How well do first-principles methods describe Fe(TeO3)F (P21/c)?

Volume
- calculated, PBE+U: 13.87 Å³/atom
- calculated, r²SCAN+U: 13.46 Å³/atom
- calculated, r²SCAN+rVV10: 13.1 Å³/atom
- experiment: 13.11 Å³/atom (293 K, diffraction)